Calculated properties

With PBEsol, we obtain for CoAl4As4Se (R3m) a volume of 21.8 Å³/atom. With PBEsol, we obtain for ordered Mg0.5Hg0.5Se0.75Te0.25 (P3m1) (+1% isotropic strain within the (0001) plane) a volume of 29.4 Å³/atom. Calculations on Cu2InAlO4 (P2/m) with MS0 yield a volume of 11.8 Å³/atom. Calculations on CsInI2 (C2/c) with PET-OMat-S (machine-learned potential) yield a volume of 54.7 Å³/atom. Calculations on Ti2Nb3N5 (P-6m2) with PET-OMat-S (machine-learned potential) yield a volume of 10.6 Å³/atom. Calculations on Ti2VSi2 (P4/mbm) (uniaxial strain ε = +0.5% along [110]) with HSE06 yield a volume of 14.3 Å³/atom. With HSE06, we obtain for Sc2HfCdC (P4/mmm) a volume of 18.5 Å³/atom. With optB88-vdW, we obtain for ZnHfO3 (Pnma) a volume of 11.5 Å³/atom. With PBEsol, we obtain for PdCuPO (P4/nmm) a volume of 15.2 Å³/atom. Calculations on BaCuInSn2 (Imm2) with HSE06 yield a volume of 26.8 Å³/atom. Measurements on FeSi2 (P4/mmm) find a volume of 12.47 Å³/atom (diffraction). With r²SCAN, we obtain for FeSi2 (P4/mmm) a volume of 12.2 Å³/atom. With PET-OMat-S (machine-learned potential), we obtain for TaNbMo2 (Pm) a volume of 16.9 Å³/atom. With SCAN+rVV10, we obtain for Ca2AgPt3 (R-3m) a volume of 18.5 Å³/atom. Calculations on Ba2AuBi (Fm-3m) with GAM yield a volume of 39.9 Å³/atom. In experiments on ScB2 (P6/mmm), the volume is 10.08 Å³/atom (diffraction). Calculations on AlB2-type ScB2 (P6/mmm) with TM yield a volume of 9.9 Å³/atom. Measurements on MoB2 (P6/mmm) find a volume of 8.36 Å³/atom (diffraction). With SevenNet-l3i5 (machine-learned potential), we obtain for alpha-MoB2 (P6/mmm) a volume of 8.9 Å³/atom.